Computed values

orthorhombic RhTaGe (space group Pnma, #62)
functional: DFT (r2SCAN)
elastic shear modulus: 101 GPa
Young's modulus of elasticity: 266 GPa

tetragonal Sc₂YGe (space group I4̄, #82)
functional: DFT (r2SCAN)
formation energy from the elements: -0.54 eV/atom

orthorhombic bromine (space group Cmce, #64)
functional: r2SCAN+rVV10
volume per atom: 30.5 Å3/atom
experimental value: volume 32.99 Å³/atom (170 K, diffraction)

tetragonal Ga₂Zn₃Ti (space group P4/mmm, #123)
functional: DFT (r2SCAN)
volume per atom: 14.7 Å3/atom

RbIrO2 (space group R-3m)
functional: DFT (r2SCAN)
formation energy from the elements: -1.06 eV/atom

KHF2 (space group Cmc21)
functional: hybrid DFT (HSE06)
computed E_gap: 9.14 eV

monoclinic Rh₂KO₄ (space group Pm, #6)
functional: DFT (r2SCAN)
density: 5.10 g/cc
cohesive energy per atom: 4.46 eV/atom
DOS at E_F: 0.45 per eV per atom

cubic IrOsB (space group P2₁3, #198)
functional: DFT-PBE
volume per atom: 12.2 Å3/atom

Ni4B3N3 (space group P3m1)
functional: DFT (r2SCAN)
net magnetization: 0.29 μB/atom

Li3ZnInGe2 (space group R3m)
functional: r2SCAN+rVV10
volume per atom: 16.9 Å3/atom

Zn2FeScO5 (space group P63/mmc)
functional: r2SCAN+U
formation energy from the elements: -2.31 eV/atom

CeCoAl2 (space group Cmcm)
functional: DFT (r2SCAN)
formation energy from the elements: -0.34 eV/atom

hexagonal cesium platinide (space group P6₃/mmc, #194)
functional: DFT (r2SCAN)
density: 6.71 g/cc
cohesive energy per atom: 2.43 eV/atom

Ba6Fe3Ge5Te5 (space group R-3m)
functional: DFT (r2SCAN)
density: 5.35 g/cc
energy relative to the most stable decomposition products: 32 meV/atom
cohesive energy per atom: 4.20 eV/atom
DOS at E_F: 0.20 per eV per atom

HfNiGa (space group P-6m2)
functional: DFT-PBE
formation energy from the elements: -0.53 eV/atom

cubic barium stannate (space group Pm3̄m, #221)
functional: an optimally tuned hybrid (PBE-based, with a spin-orbit correction)
offset of the lowest direct gap above the band gap, calculated with the optimally tuned hybrid: 0.38 eV

orthorhombic Cs₃(OH)₃·2H₂O (space group Imm2, #44)
functional: hybrid DFT (HSE06)
computed E_gap: 5.46 eV

orthorhombic BiLuSe₃ (space group Fddd, #70)
functional: r2SCAN+rVV10
formation energy from the elements: -1.24 eV/atom

tetragonal SnAu₂Th₂ (space group P4/mbm, #127)
functional: DFT (r2SCAN)
net magnetization: 0.00 μB/atom

B-type dysprosium oxide
functional: hybrid DFT (HSE06)
formation energy from the elements: -3.67 eV/atom
experimental value: Dy2O3 (C-type, Ia-3): formation enthalpy -1863 kJ/mol (298.15 K)

C6H3N2Br5 (space group P1)
functional: PBE+D3
computed minimum direct band gap: 2.04 eV

tetragonal Ga₁₁Fe₂Lu₂ (space group P4/mmm, #123)
functional: DFT (r2SCAN)
formation energy from the elements: -0.23 eV/atom

hexagonal ZnBaSi (space group P6₃/mmc, #194)
functional: r2SCAN+rVV10
density: 4.82 g/cc
energy relative to the most stable decomposition products: -22 meV/atom
cohesive energy per atom: 3.38 eV/atom
DOS at E_F: 0.22 per eV per atom

CsFe(SO4)2 (space group P-3)
functional: r2SCAN+U
formation energy from the elements: -1.80 eV/atom